First-principles data

## CaRu₂BGe₂ [P4/mmm]
HSEsol results
DOS near E_F (about ±0.2 eV): 0.263 states/eV per atom

## Co-Ni-Cu compound CoNiCu [P3m1]
PBEsol+SOC results
DOS near E_F (about ±0.2 eV): 1.074 states/eV per atom
highest spin magnetic moment among all atomic sites: 1.567 Bohr magnetons
maximum absolute m_orb over all atomic sites: 0.067 Bohr magnetons

## HfSn2S2Te2Se2 [C2/m]
LDA results
DOS near E_F (about ±0.2 eV): 0.275 states/eV per atom

## Nb₃B₂ (niobium boride) [P4/mbm]
HSE06 results
DOS near E_F (about ±0.2 eV): 0.218 states/eV per atom

## La3IrNi2Pb3 [P-62m], -1.5% biaxial strain in the (0001) plane
LAK results
DOS near E_F (about ±0.2 eV): 0.443 states/eV per atom

## V-Mo compound V₂Mo₅ [C2/m]
r²SCAN+rVV10 results
DOS near E_F (about ±0.2 eV): 0.523 states/eV per atom

## V2Fe3Ni4 [C2/m]
PBEsol results
remark: doubtful
DOS near E_F (about ±0.2 eV): 1.036 states/eV per atom
electron spin polarization in an energy window around E_F: -28.90 %
highest spin magnetic moment among all atomic sites: 1.946 Bohr magnetons

## Ag-Cu-Al compound Ag₂Cu₂Al [Imm2], -2% axial strain in the [100] direction
PBEsol results
DOS near E_F (about ±0.2 eV): 0.269 states/eV per atom
uniaxial stress σ (positive in tension): -0.783 GPa

## fluorite-type AuAl₂, under +1.5% shear between [001] and [110]
PBEsol results
DOS near E_F (about ±0.2 eV): 0.304 states/eV per atom
average v_F: 10.87 10⁵ m/s
energy difference ΔE with respect to the unstrained lattice: 0.465 meV atom⁻¹
shear stress component: 0.606 GPa

## CsFeO₂ (cesium iron oxide) [Fd3̄m]
PBEsol+SOC results
remark: not the ground state
DOS near E_F (about ±0.2 eV): 0.772 states/eV per atom
highest spin magnetic moment among all atomic sites: 3.594 Bohr magnetons
maximum absolute m_orb over all atomic sites: 0.054 Bohr magnetons
lab value: CsFeO2 (Pbca): ordered moment 3.9 μB (for Fe, neutron powder diffraction)

## C15 LaNi₂ [Fd3̄m]
PBEsol results
DOS near E_F (about ±0.2 eV): 0.597 states/eV per atom

## Zr₄GaPbC₂ (zirconium gallium lead carbide) [P6̄m2]
PBEsol results
DOS near E_F (about ±0.2 eV): 0.289 states/eV per atom

## AgSe₂Br₆ [P1̄], under an applied pressure of 1 GPa
rev-vdW-DF2 results
DOS near E_F (about ±0.2 eV): 0.359 states/eV per atom

## Ru-Co-Ag compound RuCo₃Ag [R3m]
r²SCAN results
DOS near E_F (about ±0.2 eV): 0.774 states/eV per atom
electron spin polarization in an energy window around E_F: -34.03 %
highest spin magnetic moment among all atomic sites: 2.024 Bohr magnetons

## Cd-Nb-Au compound Cd₃NbAu₄ [P4/mmm]
mTASK results
DOS near E_F (about ±0.2 eV): 0.354 states/eV per atom

## TaNbB₃ (tantalum niobium boride) [Amm2], +0.5% axial strain in the [010] direction
PBEsol results
DOS near E_F (about ±0.2 eV): 0.260 states/eV per atom
energy difference ΔE with respect to the unstrained lattice: 0.236 meV atom⁻¹
uniaxial stress σ (positive in tension): 2.078 GPa

## W₂ZnC (tungsten zinc carbide) [R3̄m]
PBEsol results
DOS near E_F (about ±0.2 eV): 0.477 states/eV per atom
average v_F: 4.171 10⁵ m/s

## MnP-type MoAs, +1% equibiaxial strain in (001)
PBEsol results
DOS near E_F (about ±0.2 eV): 0.586 states/eV per atom
energy difference ΔE with respect to the unstrained lattice: 2.655 meV atom⁻¹
average of the two in-plane principal stresses (tension taken as positive): 2.496 GPa

## Pt₂NiSi₃ (platinum nickel silicide) [R3m]
HSE06 results
DOS near E_F (about ±0.2 eV): 0.288 states/eV per atom

## MgTiAg4 [Cmmm], +1.5% uniaxial strain along [100], other dimensions held
HSE12 results
DOS near E_F (about ±0.2 eV): 0.296 states/eV per atom
energy difference ΔE with respect to the unstrained lattice: 2.378 meV atom⁻¹
uniaxial stress σ (positive in tension): 2.871 GPa

## B₄N₂PSb [R3m]
r²SCAN+rVV10 results
DOS near E_F (about ±0.2 eV): 0.136 states/eV per atom

## Co₃GaGe₂ (cobalt gallium germanide) [P6/mmm]
PBEsol results
DOS near E_F (about ±0.2 eV): 0.835 states/eV per atom
electron spin polarization in an energy window around E_F: -39.84 %
polycrystalline shear modulus in the Voigt-Reuss-Hill approximation: 93.10 GPa
aggregate Young's modulus Y (VRH): 237.1 GPa
elastic stiffness constant C11: 293.2 GPa
elastic stiffness constant C12: 126.7 GPa

## Ta6Mo [I4/mmm], at 3 GPa
r²SCAN results
DOS near E_F (about ±0.2 eV): 1.121 states/eV per atom

## Ba₂SrAlO (barium strontium aluminum oxide) [P4/mmm]
r²SCAN results
DOS near E_F (about ±0.2 eV): 0.712 states/eV per atom
polycrystalline shear modulus in the Voigt-Reuss-Hill approximation: 21.71 GPa
aggregate Young's modulus Y (VRH): 54.39 GPa
elastic stiffness constant C11: 60.88 GPa
elastic stiffness constant C12: 15.20 GPa
elastic stiffness constant C13: 29.04 GPa